{"formula": "skutterudite Sn3Ir2S3", "sg": "R-3", "xc": "DFT-r2SCAN", "theoretical VBM–CBM gap [eV]": 1.0}
{"formula": "ordered MgTe0.5S0.5", "sg": "I-42d", "xc": "DD-r²SCANH with spin-orbit coupling", "theoretical VBM–CBM gap [eV]": 4.2}
{"formula": "Mg2Cd3Se5", "sg": "I-4m2", "xc": "G0W0 with spin-orbit coupling", "theoretical VBM–CBM gap [eV]": 2.6}
{"formula": "Zn3Rh2Ni", "sg": "P-3m1", "xc": "DFT-r2SCAN", "theoretical VBM–CBM gap [eV]": 0.0}
{"formula": "TaZnO3", "sg": "P-1", "xc": "DFT-HSE06", "theoretical VBM–CBM gap [eV]": 2.6}
{"formula": "FeCd2SbO6", "sg": "R3", "xc": "DFT-HSE06", "theoretical VBM–CBM gap [eV]": 2.9}
{"formula": "GaSe2", "sg": "P-1", "xc": "DD-r²SCANH with spin-orbit coupling", "theoretical VBM–CBM gap [eV]": 1.6}
{"formula": "ordered BeTe0.75Se0.25", "sg": "P-43m", "xc": "DFT-HSE06", "theoretical VBM–CBM gap [eV]": 2.7}
{"formula": "Ge4SiSe6", "sg": "Cc", "xc": "DD-r²SCANH with spin-orbit coupling", "theoretical VBM–CBM gap [eV]": 1.9}
{"formula": "Cd2OSe", "sg": "I-42d", "xc": "DFT-HSE06", "theoretical VBM–CBM gap [eV]": 0.8}
{"formula": "MgZnS2", "sg": "I-42d", "xc": "DFT-HSE06", "theoretical VBM–CBM gap [eV]": 4.0}
{"formula": "Mo3Cs2O10", "sg": "C2/c", "xc": "DFT-HSE06", "theoretical VBM–CBM gap [eV]": 4.9}
{"formula": "antifluorite Li2Te", "sg": "Fm-3m", "xc": "DFT-HSE06", "theoretical VBM–CBM gap [eV]": 3.2}
{"formula": "Al6Cd4O12Te", "sg": "I-43m", "xc": "DFT-HSE06", "theoretical VBM–CBM gap [eV]": 3.9}
{"formula": "Bi4Au3La3", "sg": "I-43d", "xc": "DFT-HSE06", "theoretical VBM–CBM gap [eV]": 0.8}
{"formula": "V4O7", "sg": "P-1", "xc": "r²SCANh", "theoretical VBM–CBM gap [eV]": 0.9, "measured": "band gap = 0.15 eV"}
{"formula": "WK2Se4", "sg": "Pnma", "xc": "DFT-HSE06", "theoretical VBM–CBM gap [eV]": 1.8}
{"formula": "GaCuSr2", "sg": "R3m", "xc": "DFT-r2SCAN", "theoretical VBM–CBM gap [eV]": 0.0}
{"formula": "GaPd2Te", "sg": "Pmmn", "xc": "DFT-r2SCAN", "theoretical VBM–CBM gap [eV]": 0.0}
{"formula": "ZrS3", "sg": "P2_1/m", "xc": "DD-r²SCANH with spin-orbit coupling", "theoretical VBM–CBM gap [eV]": 2.3, "measured": "optical gap = 2.08 eV (ZrSe3 type, single crystal, indirect exciton gap, E perpendicular to b, optical absorption)"}
{"formula": "In2Ca2O5", "sg": "Pnma", "xc": "DD-RSH-CAM with spin-orbit coupling", "theoretical VBM–CBM gap [eV]": 3.9}
{"formula": "MnK4Br6", "sg": "R-3c", "xc": "DFT-HSE06", "theoretical VBM–CBM gap [eV]": 4.7}
{"formula": "BiSrO3", "sg": "P2_1/c", "xc": "DFT-HSE06", "theoretical VBM–CBM gap [eV]": 1.4}
{"formula": "Al3Fe14Dy2", "sg": "R-3m", "xc": "DFT-r2SCAN", "remark": "4f levels left out", "theoretical VBM–CBM gap [eV]": 0.0}
{"formula": "CuAl5Te8", "sg": "P-42m", "xc": "DFT-HSE06", "theoretical VBM–CBM gap [eV]": 1.6}
{"formula": "chalcopyrite CuInS2", "sg": "I-42d", "xc": "DFT-r2SCAN", "theoretical VBM–CBM gap [eV]": 0.4, "measured": "band gap = 1.53 eV (chalcopyrite)"}
{"formula": "antiperovskite TlNd3C", "xc": "DFT-HSE06", "remark": "4f levels left out", "theoretical VBM–CBM gap [eV]": 0.0}
{"formula": "ZrCaRbF7", "sg": "Cmcm", "xc": "DFT-HSE06", "theoretical VBM–CBM gap [eV]": 8.4}
{"formula": "InZn2SbO6", "sg": "R3", "xc": "DFT-HSE06", "theoretical VBM–CBM gap [eV]": 3.1}
{"formula": "TiMgDy2O6", "sg": "P2_1/c", "xc": "PBE0", "remark": "4f levels left out", "theoretical VBM–CBM gap [eV]": 5.8}
{"formula": "Pb4SnS5", "sg": "R-3m", "xc": "DFT-HSE06", "theoretical VBM–CBM gap [eV]": 0.6, "measured": "Pb0.8Sn0.2S (alloy, Pnma): band gap = 1.22 eV (295 K, diffuse reflectance)"}
{"formula": "half-Heusler ZnNiSb", "xc": "DFT-PBEsol", "theoretical VBM–CBM gap [eV]": 0.0}